First-principles data

We ran DFT (r2SCAN) on Zn₂GaCr₃Se₈ (R3̄m, #166) and found that its K/μ is 2.04, its longitudinal sound velocity is 4.77 km s⁻¹, its shear-wave speed c_s is 2.60 km s⁻¹, its average speed of sound is 2.90 km s⁻¹, its T_Debye is 312 K and its theoretical minimum κ_L is 0.73 W/m·K.
We ran r²SCAN+U on LaTi₁₁O₂₀ (P1̄, #2) and found that its K/μ is 2.06, its longitudinal sound velocity is 7.41 km s⁻¹, its shear-wave speed c_s is 4.02 km s⁻¹, its average speed of sound is 4.49 km s⁻¹, its T_Debye is 598 K and its theoretical minimum κ_L is 1.7 W/m·K.
When Mg₆PdSb₂ (P6̄2m, #189) is calculated with DFT (r2SCAN) (remark: metallic, and in good metals electrons carry most of the heat), the K/μ is 2.57, the longitudinal sound velocity is 4.41 km s⁻¹, the shear-wave speed c_s is 2.23 km s⁻¹, the average speed of sound is 2.50 km s⁻¹, the T_Debye is 266 K and the theoretical minimum κ_L is 0.63 W/m·K.
When C₁₂H₇N₃OS (Cc, #9) is calculated with r²SCAN+rVV10, the K/μ is 2.06, the longitudinal sound velocity is 3.78 km s⁻¹, the shear-wave speed c_s is 2.05 km s⁻¹, the average speed of sound is 2.29 km s⁻¹, the T_Debye is 307 K and the theoretical minimum κ_L is 0.89 W/m·K.
When Cu₂GaSnTe₄ (I4̄2m, #121) is calculated with r²SCAN+rVV10 (remark: metallic, and in good metals electrons carry most of the heat), the K/μ is 4.30, the longitudinal sound velocity is 3.35 km s⁻¹, the shear-wave speed c_s is 1.41 km s⁻¹, the average speed of sound is 1.60 km s⁻¹, the T_Debye is 154 K and the theoretical minimum κ_L is 0.36 W/m·K.
When Ca₂Rh₄InGa₃ (P4̄m2, #115) is calculated with DFT (r2SCAN) (remark: metallic, and in good metals electrons carry most of the heat), the K/μ is 4.04, the longitudinal sound velocity is 4.50 km s⁻¹, the shear-wave speed c_s is 1.94 km s⁻¹, the average speed of sound is 2.19 km s⁻¹, the T_Debye is 245 K and the theoretical minimum κ_L is 0.66 W/m·K.
We ran DFT (r2SCAN) on SrMgZn2 (Pnma) (remark: metallic, and in good metals electrons carry most of the heat) and found that its K/μ is 2.13, its longitudinal sound velocity is 3.89 km s⁻¹, its shear-wave speed c_s is 2.09 km s⁻¹, its average speed of sound is 2.34 km s⁻¹, its T_Debye is 239 K and its theoretical minimum κ_L is 0.53 W/m·K.
When EuPtSn (Pnma) is calculated with DFT (r2SCAN) (remark: metallic, and in good metals electrons carry most of the heat), the K/μ is 2.73, the longitudinal sound velocity is 3.45 km s⁻¹, the shear-wave speed c_s is 1.71 km s⁻¹, the average speed of sound is 1.92 km s⁻¹, the T_Debye is 200 K and the theoretical minimum κ_L is 0.47 W/m·K.
When Cs₂C₂O₄ (P2₁/c, #14) is calculated with DFT (r2SCAN), the K/μ is 2.51, the longitudinal sound velocity is 3.08 km s⁻¹, the shear-wave speed c_s is 1.57 km s⁻¹, the average speed of sound is 1.76 km s⁻¹, the T_Debye is 195 K and the theoretical minimum κ_L is 0.48 W/m·K.
We ran DFT (r2SCAN) on NbSi (Pnma, #62) (remark: metallic, and in good metals electrons carry most of the heat) and found that its K/μ is 1.92, its longitudinal sound velocity is 7.15 km s⁻¹, its shear-wave speed c_s is 3.96 km s⁻¹, its average speed of sound is 4.41 km s⁻¹, its T_Debye is 529 K and its theoretical minimum κ_L is 1.4 W/m·K.
We ran DFT (r2SCAN) on Nb₈Ir (Fmmm, #69) (remark: metallic, and in good metals electrons carry most of the heat) and found that its K/μ is 3.32, its longitudinal sound velocity is 5.30 km s⁻¹, its shear-wave speed c_s is 2.46 km s⁻¹, its average speed of sound is 2.77 km s⁻¹, its T_Debye is 318 K and its theoretical minimum κ_L is 0.85 W/m·K.
When Y₆RuRh₅ (Cmmm, #65) is calculated with DFT (r2SCAN) (remark: metallic, and in good metals electrons carry most of the heat), the K/μ is 2.71, the longitudinal sound velocity is 4.69 km s⁻¹, the shear-wave speed c_s is 2.33 km s⁻¹, the average speed of sound is 2.62 km s⁻¹, the T_Debye is 288 K and the theoretical minimum κ_L is 0.71 W/m·K.
We ran r²SCAN+U on orthorhombic LuFeO₃ (Pnma, #62) and found that its K/μ is 2.17, its longitudinal sound velocity is 6.16 km s⁻¹, its shear-wave speed c_s is 3.29 km s⁻¹, its average speed of sound is 3.68 km s⁻¹, its T_Debye is 493 K and its theoretical minimum κ_L is 1.4 W/m·K.
We ran DFT (r2SCAN) on Cr (Im3̄m, #229) and found that its K/μ is 0.88, its longitudinal sound velocity is 6.37 km s⁻¹, its shear-wave speed c_s is 4.28 km s⁻¹, its average speed of sound is 4.68 km s⁻¹, its T_Debye is 592 K and its theoretical minimum κ_L is 1.5 W/m·K. In experiments on it, the longitudinal speed of sound is 6608 m/s (293 K), the transverse speed of sound is 3999 m/s (bcc, polycrystal) and the Debye temperature is 630 K (calorimetric, low-temperature limit).
We ran DFT (r2SCAN) on FeCoSn₄ (I422, #97) (remark: metallic, and in good metals electrons carry most of the heat) and found that its K/μ is 1.57, its longitudinal sound velocity is 4.20 km s⁻¹, its shear-wave speed c_s is 2.47 km s⁻¹, its average speed of sound is 2.73 km s⁻¹, its T_Debye is 305 K and its theoretical minimum κ_L is 0.71 W/m·K.
When CaLa8Rh4 (C2/m) is calculated with DFT (r2SCAN) (remark: metallic, and in good metals electrons carry most of the heat), the K/μ is 2.53, the longitudinal sound velocity is 2.88 km s⁻¹, the shear-wave speed c_s is 1.46 km s⁻¹, the average speed of sound is 1.64 km s⁻¹, the T_Debye is 150 K and the theoretical minimum κ_L is 0.31 W/m·K.
When Ca₃La₃Pd₄ (Amm2, #38) is calculated with DFT (r2SCAN) (remark: metallic, and in good metals electrons carry most of the heat), the K/μ is 3.14, the longitudinal sound velocity is 3.52 km s⁻¹, the shear-wave speed c_s is 1.66 km s⁻¹, the average speed of sound is 1.87 km s⁻¹, the T_Debye is 186 K and the theoretical minimum κ_L is 0.43 W/m·K.
When skutterudite Co₂Ge₃S₃ (R3̄, #148) is calculated with DFT (r2SCAN), the K/μ is 1.30, the longitudinal sound velocity is 6.56 km s⁻¹, the shear-wave speed c_s is 4.04 km s⁻¹, the average speed of sound is 4.46 km s⁻¹, the T_Debye is 527 K and the theoretical minimum κ_L is 1.3 W/m·K.
When CaAg₂ZnIn (Imm2, #44) is calculated with DFT (r2SCAN) (remark: metallic, and in good metals electrons carry most of the heat), the K/μ is 3.56, the longitudinal sound velocity is 3.42 km s⁻¹, the shear-wave speed c_s is 1.54 km s⁻¹, the average speed of sound is 1.74 km s⁻¹, the T_Debye is 186 K and the theoretical minimum κ_L is 0.46 W/m·K.
We ran DFT (r2SCAN) on TaV2InC2 (P63/mmc) (remark: metallic, and in good metals electrons carry most of the heat) and found that its K/μ is 1.43, its longitudinal sound velocity is 6.16 km s⁻¹, its shear-wave speed c_s is 3.71 km s⁻¹, its average speed of sound is 4.10 km s⁻¹, its T_Debye is 523 K and its theoretical minimum κ_L is 1.4 W/m·K.
We ran DFT (r2SCAN) on Mn₂Pt₉In (P4/mmm, #123) (remark: metallic, and in good metals electrons carry most of the heat) and found that its K/μ is 2.90, its longitudinal sound velocity is 4.27 km s⁻¹, its shear-wave speed c_s is 2.07 km s⁻¹, its average speed of sound is 2.33 km s⁻¹, its T_Debye is 279 K and its theoretical minimum κ_L is 0.76 W/m·K.
When La₆N₃SeS₂ (C2/m, #12) is calculated with DFT (r2SCAN) (remark: metallic, and in good metals electrons carry most of the heat), the K/μ is 2.01, the longitudinal sound velocity is 5.12 km s⁻¹, the shear-wave speed c_s is 2.80 km s⁻¹, the average speed of sound is 3.12 km s⁻¹, the T_Debye is 331 K and the theoretical minimum κ_L is 0.75 W/m·K.
We ran r²SCAN+U on SrMoO₃ (P2₁/m, #11) and found that its K/μ is 2.33, its longitudinal sound velocity is 6.81 km s⁻¹, its shear-wave speed c_s is 3.56 km s⁻¹, its average speed of sound is 3.98 km s⁻¹, its T_Debye is 506 K and its theoretical minimum κ_L is 1.4 W/m·K. When SrMoO3 (Pm-3m) is measured, the Debye temperature is 510 K (polycrystal, 89% dense, from elastic constants, ultrasonic pulse-echo sound speeds).
We ran DFT (r2SCAN) on TiO₂(B) and found that its K/μ is 2.96, its longitudinal sound velocity is 8.82 km s⁻¹, its shear-wave speed c_s is 4.26 km s⁻¹, its average speed of sound is 4.79 km s⁻¹, its T_Debye is 625 K and its theoretical minimum κ_L is 1.9 W/m·K. In the lab, TiO2 (rutile, P42/mnm) shows a longitudinal speed of sound of 9400 m/s (average value), a transverse speed of sound of 5.137 km/s (single crystal, 298 K, Hill average from single-crystal constants, ultrasonic pulse) and a Debye temperature of 740 K (298 K, calorimetric, heat capacity).
When Mg₃Cu₂ (P4/mbm, #127) is calculated with DFT (r2SCAN) (remark: metallic, and in good metals electrons carry most of the heat), the K/μ is 1.70, the longitudinal sound velocity is 5.41 km s⁻¹, the shear-wave speed c_s is 3.10 km s⁻¹, the average speed of sound is 3.45 km s⁻¹, the T_Debye is 400 K and the theoretical minimum κ_L is 0.98 W/m·K.
We ran DFT (r2SCAN) on ordered Mg₁.₅Zn₄.₅Ga (Immm, #71) (remark: metallic, and in good metals electrons carry most of the heat) and found that its K/μ is 3.17, its longitudinal sound velocity is 4.15 km s⁻¹, its shear-wave speed c_s is 1.95 km s⁻¹, its average speed of sound is 2.20 km s⁻¹, its T_Debye is 258 K and its theoretical minimum κ_L is 0.70 W/m·K.
When C₁₀H₁₆CdN₂O₄S₄ (P1̄, #2) is calculated with r²SCAN+rVV10, the K/μ is 2.44, the longitudinal sound velocity is 3.47 km s⁻¹, the shear-wave speed c_s is 1.79 km s⁻¹, the average speed of sound is 2.00 km s⁻¹, the T_Debye is 271 K and the theoretical minimum κ_L is 0.81 W/m·K.
We ran r²SCAN+rVV10 on OsO2F3 (Pc) and found that its K/μ is 1.53, its longitudinal sound velocity is 2.67 km s⁻¹, its shear-wave speed c_s is 1.58 km s⁻¹, its average speed of sound is 1.75 km s⁻¹, its T_Debye is 222 K and its theoretical minimum κ_L is 0.59 W/m·K.
We ran r²SCAN+rVV10 on K₂MgZn₂Se₄ (C2/m, #12) and found that its K/μ is 1.74, its longitudinal sound velocity is 3.82 km s⁻¹, its shear-wave speed c_s is 2.18 km s⁻¹, its average speed of sound is 2.42 km s⁻¹, its T_Debye is 248 K and its theoretical minimum κ_L is 0.54 W/m·K.
When Ti₆Ir₅Ga (C2/m, #12) is calculated with DFT (r2SCAN) (remark: metallic, and in good metals electrons carry most of the heat), the K/μ is 2.55, the longitudinal sound velocity is 5.21 km s⁻¹, the shear-wave speed c_s is 2.64 km s⁻¹, the average speed of sound is 2.96 km s⁻¹, the T_Debye is 358 K and the theoretical minimum κ_L is 0.96 W/m·K.
When AgC₂O₂ (P2₁/c, #14) is calculated with r²SCAN+rVV10, the K/μ is 3.63, the longitudinal sound velocity is 3.55 km s⁻¹, the shear-wave speed c_s is 1.60 km s⁻¹, the average speed of sound is 1.80 km s⁻¹, the T_Debye is 235 K and the theoretical minimum κ_L is 0.72 W/m·K.
We ran DFT (r2SCAN) on Mg6Ni16As7 (Fm-3m) (remark: metallic, and in good metals electrons carry most of the heat) and found that its K/μ is 2.48, its longitudinal sound velocity is 5.69 km s⁻¹, its shear-wave speed c_s is 2.91 km s⁻¹, its average speed of sound is 3.26 km s⁻¹, its T_Debye is 415 K and its theoretical minimum κ_L is 1.2 W/m·K.